First-principles data

hexagonal ZnMgY [P6$_{3}$/mmc, #194] by r²SCAN -> main component V$_{zz}$ of the EFG tensor at Y -2.87 ×10²¹ V/m², quadrupole asymmetry parameter for yttrium 0.00, main component V$_{zz}$ of the EFG tensor at Mg 0.07 ×10²¹ V/m², quadrupole asymmetry parameter for magnesium 0.00, modulus of the magnesium nuclear quadrupole coupling e²Qq/h 0.336 MHz, highest pure quadrupole resonance frequency of magnesium 0.101 MHz
CeNiIn4 [Cmcm] by r²SCAN -> main component V$_{zz}$ of the EFG tensor at Ni -0.82 ×10²¹ V/m², quadrupole asymmetry parameter for nickel 0.26, modulus of the nickel nuclear quadrupole coupling e²Qq/h 3.23 MHz, highest pure quadrupole resonance frequency of nickel 1.63 MHz
trigonal CuPt$_{2}$YSi$_{2}$ [P$\bar{3}$m1, #164] by r²SCAN -> main component V$_{zz}$ of the EFG tensor at Y -1.98 ×10²¹ V/m², quadrupole asymmetry parameter for yttrium 0.00, main component V$_{zz}$ of the EFG tensor at Cu 1.91 ×10²¹ V/m², quadrupole asymmetry parameter for copper 0.00, modulus of the copper nuclear quadrupole coupling e²Qq/h 10.2 MHz, highest pure quadrupole resonance frequency of copper 5.09 MHz
tetragonal C$_{16}$H$_{20}$Fe$_{4}$MoN$_{4}$O$_{20}$ [I$\bar{4}$2m, #121] by r2SCAN+rVV10 -> main component V$_{zz}$ of the EFG tensor at Mo -3.72 ×10²¹ V/m², quadrupole asymmetry parameter for molybdenum 0.45, modulus of the molybdenum nuclear quadrupole coupling e²Qq/h 1.98 MHz, highest pure quadrupole resonance frequency of molybdenum 0.572 MHz
tetragonal Bi$_{2}$AuBa$_{5}$O [P4/mmm, #123] by r2SCAN+rVV10 -> main component V$_{zz}$ of the EFG tensor at Bi -3.89 ×10²¹ V/m², quadrupole asymmetry parameter for bismuth 0.00, modulus of the bismuth nuclear quadrupole coupling e²Qq/h 39.7 MHz, highest pure quadrupole resonance frequency of bismuth 6.61 MHz, main component V$_{zz}$ of the EFG tensor at O 5.66 ×10²¹ V/m², quadrupole asymmetry parameter for oxygen 0.00
orthorhombic CrCaO$_{4}$ [Cmcm, #63] by r²SCAN -> main component V$_{zz}$ of the EFG tensor at Ca -2.07 ×10²¹ V/m², quadrupole asymmetry parameter for calcium 0.89, modulus of the calcium nuclear quadrupole coupling e²Qq/h 2.04 MHz, highest pure quadrupole resonance frequency of calcium 0.400 MHz, main component V$_{zz}$ of the EFG tensor at Cr 0.61 ×10²¹ V/m², quadrupole asymmetry parameter for chromium 0.68; vs experimental value: CrCaO4 (I41/amd): quadrupole coupling 0.96 MHz (for Ca, for ⁴³Ca, by solid-state nuclear magnetic resonance, on a powder)
orthorhombic LuTlSiS$_{4}$ [P2$_{1}$2$_{1}$2$_{1}$, #19] by r²SCAN -> main component V$_{zz}$ of the EFG tensor at Tl 6.95 ×10²¹ V/m², quadrupole asymmetry parameter for thallium 0.10, main component V$_{zz}$ of the EFG tensor at Lu 8.78 ×10²¹ V/m², quadrupole asymmetry parameter for lutetium 0.80, modulus of the lutetium nuclear quadrupole coupling e²Qq/h 741 MHz, highest pure quadrupole resonance frequency of lutetium 148 MHz
CaFeCoC2 [I-4m2] by r²SCAN -> main component V$_{zz}$ of the EFG tensor at Ca -2.66 ×10²¹ V/m², quadrupole asymmetry parameter for calcium 0.00, modulus of the calcium nuclear quadrupole coupling e²Qq/h 2.62 MHz, highest pure quadrupole resonance frequency of calcium 0.562 MHz, main component V$_{zz}$ of the EFG tensor at Fe 2.53 ×10²¹ V/m², quadrupole asymmetry parameter for iron 0.00
orthorhombic CuCa$_{2}$Si$_{3}$ [Fmmm, #69] by r²SCAN -> main component V$_{zz}$ of the EFG tensor at Cu 5.32 ×10²¹ V/m², quadrupole asymmetry parameter for copper 0.02, modulus of the copper nuclear quadrupole coupling e²Qq/h 28.3 MHz, highest pure quadrupole resonance frequency of copper 14.1 MHz
trigonal Pt$_{2}$ZnO$_{6}$ [P$\bar{3}$1m, #162] by r²SCAN -> main component V$_{zz}$ of the EFG tensor at Zn 0.46 ×10²¹ V/m², quadrupole asymmetry parameter for zinc 0.00, modulus of the zinc nuclear quadrupole coupling e²Qq/h 1.36 MHz, highest pure quadrupole resonance frequency of zinc 0.408 MHz, main component V$_{zz}$ of the EFG tensor at O -10.0 ×10²¹ V/m², quadrupole asymmetry parameter for oxygen 0.30
nickelbischofite (NiCl$_{2}$·6H$_{2}$O) by r2SCAN+U+rVV10 -> main component V$_{zz}$ of the EFG tensor at Ni 3.57 ×10²¹ V/m², quadrupole asymmetry parameter for nickel 0.04, modulus of the nickel nuclear quadrupole coupling e²Qq/h 14.0 MHz, highest pure quadrupole resonance frequency of nickel 6.99 MHz, main component V$_{zz}$ of the EFG tensor at Cl 6.37 ×10²¹ V/m², quadrupole asymmetry parameter for chlorine 0.01
tetragonal RuTa$_{3}$ [P4/mmm, #123] by r²SCAN -> main component V$_{zz}$ of the EFG tensor at Ru -6.93 ×10²¹ V/m², quadrupole asymmetry parameter for ruthenium 0.00, modulus of the ruthenium nuclear quadrupole coupling e²Qq/h 77.0 MHz, highest pure quadrupole resonance frequency of ruthenium 23.1 MHz
Ba2SmInTe5 [Cmc21] by r2SCAN+rVV10 -> main component V$_{zz}$ of the EFG tensor at In 7.87 ×10²¹ V/m², quadrupole asymmetry parameter for indium 0.93, modulus of the indium nuclear quadrupole coupling e²Qq/h 147 MHz, highest pure quadrupole resonance frequency of indium 22.7 MHz
orthorhombic Ga$_{2}$Pd$_{2}$Sc [Pmmn, #59] by r²SCAN -> main component V$_{zz}$ of the EFG tensor at Sc -1.69 ×10²¹ V/m², quadrupole asymmetry parameter for scandium 0.74, modulus of the scandium nuclear quadrupole coupling e²Qq/h 9.00 MHz, highest pure quadrupole resonance frequency of scandium 1.82 MHz
trigonal MoV$_{8}$Nb$_{3}$ [P3m1, #156] by r²SCAN -> main component V$_{zz}$ of the EFG tensor at Mo 1.23 ×10²¹ V/m², quadrupole asymmetry parameter for molybdenum 0.00, modulus of the molybdenum nuclear quadrupole coupling e²Qq/h 0.653 MHz, highest pure quadrupole resonance frequency of molybdenum 0.196 MHz
K2NaTaTe4 [I-42m] by r2SCAN+rVV10 -> main component V$_{zz}$ of the EFG tensor at K -1.74 ×10²¹ V/m², quadrupole asymmetry parameter for potassium 0.63, modulus of the potassium nuclear quadrupole coupling e²Qq/h 2.54 MHz, highest pure quadrupole resonance frequency of potassium 1.35 MHz, main component V$_{zz}$ of the EFG tensor at Na -0.79 ×10²¹ V/m², quadrupole asymmetry parameter for sodium 0.00